{"compound": "cubic Ca3Pb", "space_group": "Pm-3m", "method": "DFT (PBEsol)", "atomic volume [Å3/atom]": 31.2}
{"compound": "cubic SrIr2", "space_group": "Fd-3m", "method": "DFT (PBE)", "atomic volume [Å3/atom]": 19.5}
{"compound": "PtCu", "space_group": "P63/mmc", "method": "SCAN", "atomic volume [Å3/atom]": 14.7}
{"compound": "tetragonal W2Ag", "space_group": "I4/mmm", "method": "DFT (PBE)", "atomic volume [Å3/atom]": 16.5}
{"compound": "trigonal NiGa2", "space_group": "P-3m1", "method": "DFT (r2SCAN)", "atomic volume [Å3/atom]": 13.9}
{"compound": "orthorhombic ZrNi2Si2", "space_group": "Fmmm", "method": "DFT (PBEsol)", "atomic volume [Å3/atom]": 13.4, "expt.": "ZrNi2Si2 (I4/mmm): volume = 13.61 Å³/atom (diffraction)"}
{"compound": "w-BN", "method": "DFT (LDA)", "atomic volume [Å3/atom]": 5.8, "expt.": "BN (F-43m): volume = 5.91 Å³/atom (diffraction)"}
{"compound": "hcp Zn", "space_group": "P63/mmc", "method": "DFT (LDA)", "atomic volume [Å3/atom]": 13.0, "expt.": "volume = 15.21 Å³/atom (diffraction)"}
{"compound": "trigonal SrAl2Si2", "space_group": "P-3m1", "method": "DFT (r2SCAN)", "atomic volume [Å3/atom]": 22.6}
{"compound": "cubic HgTe", "space_group": "F-43m", "method": "DFT (LDA)", "atomic volume [Å3/atom]": 33.9, "expt.": "volume = 33.50 Å³/atom (diffraction)"}
{"compound": "L12 LaPd3", "method": "DFT (PBEsol)", "atomic volume [Å3/atom]": 17.9, "expt.": "volume = 18.89 Å³/atom (diffraction)"}
{"compound": "NaCl-type SrTe", "system": "under an applied pressure of 4 GPa", "method": "PET-MAD-S 1.6 (machine-learned potential)", "atomic volume [Å3/atom]": 34.0}
{"compound": "cubic BAs", "system": "under an applied pressure of 4 GPa", "method": "DFT (PBEsol)", "atomic volume [Å3/atom]": 13.2, "expt.": "BAs (F-43m) at ambient pressure: volume = 13.63 Å³/atom (diffraction)"}
{"compound": "trigonal TaMo2CN2", "space_group": "P3m1", "method": "DFT (PBEsol)", "atomic volume [Å3/atom]": 10.3}
{"compound": "2H-Ag", "system": "under an applied pressure of 1.5 GPa", "method": "DFT (LDA)", "atomic volume [Å3/atom]": 15.8, "expt.": "Ag (P63/mmc) at ambient pressure: volume = 17.81 Å³/atom (diffraction)"}
{"compound": "Heusler ScPd2In", "space_group": "Fm-3m", "method": "DFT (PBEsol)", "atomic volume [Å3/atom]": 17.1}
{"compound": "Nb2AlC MAX phase", "space_group": "P63/mmc", "system": "-1.5% (10-10) biaxial strain", "method": "PET-OMat-S (machine-learned potential)", "atomic volume [Å3/atom]": 14.5}
{"compound": "NaCl-type NaBr", "method": "PBE+D4", "atomic volume [Å3/atom]": 26.4, "expt.": "volume = 26.64 Å³/atom (diffraction)"}
{"compound": "zinc-blende ZnO", "system": "+3% (111) biaxial strain", "method": "PBE+D3", "atomic volume [Å3/atom]": 12.7, "expt.": "unstrained ZnO (P63mc): volume = 11.90 Å³/atom (293 K, diffraction)"}
{"compound": "fluoroperovskite CsCaF3", "system": "under an applied pressure of 4 GPa", "method": "WC", "atomic volume [Å3/atom]": 17.0}
{"compound": "hexagonal Ru3Ir", "space_group": "P-6m2", "method": "PET-OMat-S (machine-learned potential)", "atomic volume [Å3/atom]": 13.9}
{"compound": "GaAs", "system": "under an applied pressure of 4 GPa", "method": "PET-OMat-S+D3(BJ) (machine-learned potential)", "atomic volume [Å3/atom]": 21.8, "expt.": "GaAs (F-43m) at ambient pressure: volume = 22.59 Å³/atom (diffraction)"}
{"compound": "zinc-blende AlP", "space_group": "F-43m", "system": "+1% biaxial strain in the (001) plane", "method": "rSCAN", "atomic volume [Å3/atom]": 20.7}
{"compound": "hexagonal LaAuGe", "space_group": "P63mc", "system": "under an applied pressure of 1.5 GPa", "method": "DFT (r2SCAN)", "atomic volume [Å3/atom]": 23.5, "expt.": "LaAuGe (P63mc) at ambient pressure: volume = 23.45 Å³/atom (diffraction)"}
{"compound": "AlB2-type YB2", "space_group": "P6/mmm", "method": "rSCAN", "atomic volume [Å3/atom]": 12.0, "expt.": "volume = 11.98 Å³/atom (diffraction)"}
{"compound": "hexagonal diamond Si", "method": "WC", "atomic volume [Å3/atom]": 20.4, "expt.": "Si (Fd-3m): volume = 20.02 Å³/atom (298 K, diffraction)"}
{"compound": "zinc-blende ZnS", "system": "-1.5% uniaxial strain parallel to [111]", "method": "MACE-MPA-0 (machine-learned potential)", "atomic volume [Å3/atom]": 20.0, "expt.": "unstrained ZnS (F-43m): volume = 19.09 Å³/atom (diffraction)"}
{"compound": "rock-salt ScP", "space_group": "Fm-3m", "method": "DFT (r2SCAN)", "atomic volume [Å3/atom]": 18.8, "expt.": "volume = 18.74 Å³/atom (diffraction)"}
{"compound": "NaZnAs", "space_group": "F-43m", "method": "PET-OMat-S (machine-learned potential)", "atomic volume [Å3/atom]": 21.4}
{"compound": "rock-salt HfN", "space_group": "Fm-3m", "method": "SevenNet-l3i5 (machine-learned potential)", "atomic volume [Å3/atom]": 11.7, "expt.": "volume = 11.53 Å³/atom (diffraction)"}
{"compound": "fluorite-type LuH2", "space_group": "Fm-3m", "system": "at 8 GPa", "method": "DFT (PBE)", "atomic volume [Å3/atom]": 9.7, "expt.": "LuH2 (Fm-3m) at ambient pressure: volume = 10.62 Å³/atom (diffraction)"}
{"compound": "orthorhombic Si2GeSn", "space_group": "Fmm2", "method": "DFT (r2SCAN)", "atomic volume [Å3/atom]": 25.4}